Computed values

SevenNet-0 (machine-learned potential) gives ScTaO4 in Pc (remark: without LO-TO splitting) a highest phonon wavenumber at q = 0 (without LO–TO splitting) of 771 cm^-1. GGA-PBEsol gives ordered HgS₀.₅Te₀.₅ in R3m, #160 (same cell size and shape as Cd₂STe) (remark: without LO-TO splitting) a highest phonon wavenumber at q = 0 (without LO–TO splitting) of 247 cm^-1. Measurements on unstrained WS2 (P63/mmc) find a highest zone-centre phonon of 438.3 cm⁻¹ (powder, 300 K, infrared reflectance). PBE+D3(BJ) gives 3R-tungsten disulphide in R3m, #160 (+2% (101̄0) biaxial strain) (remark: without LO-TO splitting) a highest phonon wavenumber at q = 0 (without LO–TO splitting) of 427 cm^-1. PET-OMat-S (machine-learned potential) gives BaIn2Al2 in Imm2 (remark: without LO-TO splitting) a highest phonon wavenumber at q = 0 (without LO–TO splitting) of 260 cm^-1. GFN1-xTB (tight binding) gives GeSi₂ in P3̄m1, #164 (-2% (0001) biaxial strain) (remark: without LO-TO splitting) a highest phonon wavenumber at q = 0 (without LO–TO splitting) of 465 cm^-1. GGA-PBEsol gives VNbC₂ in P6̄m2, #187 (same cell size and shape as TaNbC₂) (remark: without LO-TO splitting) a highest phonon wavenumber at q = 0 (without LO–TO splitting) of 657 cm^-1. r²SCAN gives a sheet of WMoTe4 (-1.6% biaxial strain in its plane) (remark: without LO-TO splitting) a highest phonon wavenumber at q = 0 (without LO–TO splitting) of 288 cm^-1. GGA-PBEsol predicts that NiPd₃ in Pm3̄m, #221 (remark: without LO-TO splitting) has a highest phonon wavenumber at q = 0 (without LO–TO splitting) of 253 cm^-1. SevenNet-l3i5 (machine-learned potential) gives MnFe₂Pd₄Co₅ in Pmm2, #25 (remark: without LO-TO splitting) a highest phonon wavenumber at q = 0 (without LO–TO splitting) of 298 cm^-1. Experiment gives Li4NH (I41/a) a highest zone-centre phonon of 775 cm⁻¹ (powder, Raman spectroscopy). GGA-PBEsol predicts that Li₄NH (lithium nitride hydride) in I4₁/a, #88 (remark: without LO-TO splitting) has a highest phonon wavenumber at q = 0 (without LO–TO splitting) of 897 cm^-1. GGA-PBEsol predicts that ordered Sn₀.₂₅Si₀.₇₅ in R3m, #160 (remark: without LO-TO splitting) has a highest phonon wavenumber at q = 0 (without LO–TO splitting) of 470 cm^-1. GGA-PBEsol predicts that HfSi (hafnium monosilicide) in Cmmm, #65 (remark: without LO-TO splitting) has a highest phonon wavenumber at q = 0 (without LO–TO splitting) of 318 cm^-1.